Computed values

Crystal & Space group & Case & Method & Result & experiment \\
\hline
PbPtCl6 & R-3 & - & r²SCAN+rVV10 & atomic volume 25.1 Å³/atom & - \\
lead iodide (PbI₂) & P4/nmm & - & r²SCAN+rVV10 & ΔEf -0.59 eV/atom & PbI2 (CdI2 type, P-3m1): formation enthalpy = -41.85 kcal/mol (298 K) \\
Na2BaZnV2O8 & P-3m1 & - & DFT-r2SCAN & density 4.19 g/cm³; formation energy with respect to competing phases 0 meV per atom; atomisation energy per atom 5.25 eV/atom & - \\
Cu₂Ir₄B₃(001) slab & Immm & - & learned potential, on a structure that it relaxed and DFT didn't & carbon adatom adsorption energy Ead predicted by an ML potential on its own relaxed structure 3.04 eV; CH₃ adsorption energy from relaxation with a machine-learned potential 1.05 eV; carbon adsorption energy minus CH₃ adsorption energy, relaxed and evaluated with a machine-learning interatomic potential 1.99 eV & - \\
RuYGe & Pnma & - & DFT-r2SCAN & atomic volume 18.6 Å³/atom & - \\
Pb₂TlCl₇ & C2/m & - & DD-r²SCANH with spin-orbit coupling & bandgap difference (lowest direct − fundamental, DD-r2SCANH) 0.12 eV & - \\
BeSO4 & I-4 & - & DFT-r2SCAN & density 2.50 g/cm³; formation energy with respect to competing phases -185 meV per atom; atomisation energy per atom 5.00 eV/atom & density = 2.44 g/cm³ (α, tetragonal) \\
Ruddlesden-Popper cesium tetrachlorocadmate & - & - & r²SCAN+U, scaled to measurement & Eem(Mn²⁺) from r²SCAN+U 2.06 eV & - \\
TaNa₃Te₄ & I4̄3m & - & r²SCAN+rVV10 & magnetic moment per atom 0.00 μB/atom & - \\
In2O3: In2O3 with 1 Ga, 1 O and 1 H added, and 1 In removed, in charge state +1, structure 41832c & - & - & DFT-r2SCAN & energy relative to the starting structure -0.47 eV & - \\
ZnPbF₆ & R3̄ & - & optB86b-vdW & atomic volume 13.8 Å³/atom & volume = 13.86 Å³/atom (diffraction) \\
Ba3ZnON2 & P4/mmm & - & DFT-HSE06 & calculated Eg 1.25 eV & - \\
copper(II) selenide (CuSe) & P6̄m2 & (112̄0) facet & DFT-r2SCAN & γ_surf 0.35 J/m² & - \\
ZrPbBa₂O₆ & Fm3̄m & - & DFT-r2SCAN & atomic volume 15.3 Å³/atom & - \\
LuRu2Si2 & I4/mmm & (001) surface & r²SCAN+rVV10 & γ_surf 1.91 J/m² & - \\
KCl3 & Pbca & - & r²SCAN+rVV10 & magnetic moment per atom 0.00 μB/atom & - \\